First-principles data

At the r²SCAN level, Y2RuZnC (yttrium ruthenium zinc carbide) (space group P4/mmm, No. 123) (-2% biaxial strain in the (100) plane) shows a lattice constant c of 3.793 Å, a ρ of 6.446 g/cm^3, a nearest-neighbor distance averaged over all atoms of 2.358 Å, a shortest C–neighbor distance in the first coordination shell of 1.896 Å, a maximum first-shell bond length around carbon of 1.896 Å and an εzz (z normal to the (100) plane) of 0.693 %.
At the HSE06 level, LaSH (space group P-6m2, No. 187) (at 6 GPa) shows a unit-cell parameter a of 3.916 Å, a lattice constant c of 3.844 Å, a ρ of 5.593 g/cm^3, a nearest-neighbor distance averaged over all atoms of 2.497 Å, a shortest H–neighbor distance in the first coordination shell of 2.261 Å and a maximum first-shell bond length around hydrogen of 2.261 Å.
According to RS-DDH, C9Cl5N (space group P-1, No. 2) (remark: doubtful: the k-mesh, or the interpolation on it, may be too coarse) has a calculated band-gap energy of 4.63 eV.
According to MS2, Pt3CuAl4 intermetallic (space group Pmmm, No. 47) has a N(E) within ~0.2 eV of EF of 0.257 states/eV per atom.
At the optPBE-vdW level, MoPt2TeSe5 (space group Cm, No. 8) shows a formation energy of -0.29 eV/atom.
Experiment gives As2Se3 (C2/m) a = 13.37, b = 3.73, c = 9.31 Å (powder, diffraction, on the paper's own axes). Experiment gives unstrained As2Se3 (amorphous) a density of 4.63 g/cm³. According to HSE06+D3, As2Se3 (space group C2/m, No. 12) (-2% uniaxial strain along [010]) has a unit-cell parameter a of 13.83 Å, a unit-cell parameter b of 3.631 Å, a lattice constant c of 9.598 Å, a ρ of 5.343 g/cm^3, a nearest-neighbor distance averaged over all atoms of 2.450 Å and a shortest Se–neighbor distance in the first coordination shell of 2.403 Å.
According to HSE06+D3, C3H9ClSn (space group P2_1/m, No. 11) has a calculated minimum direct band gap of 6.058 eV.
According to TM, Co9ZnGa2 (space group P4/mmm) (-1.5% biaxial strain in the (001) plane) has a max. atomic spin moment ms of 1.606 Bohr magnetons.